Simulation summary

vdW-DF-cx predicts that a sheet of γ-InSe in R3m (1 layer) has an electron affinity χ of 4.31 eV. As measured, InSe (layered, R3m) has an electron affinity of 4.45 eV (few layers).
DFT-r2SCAN predicts that the (111) facet of Ge (10.0 Å film, hydrogen-capped) has an electron affinity χ of 4.05 eV.